C6H12N2O6P2Zn2 (P21/c): calculated and measured properties

Volume. Calculations give 8.96 Å³/atom with r2SCAN+rVV10. Experiment gives 9.27 Å³/atom (150 K, diffraction).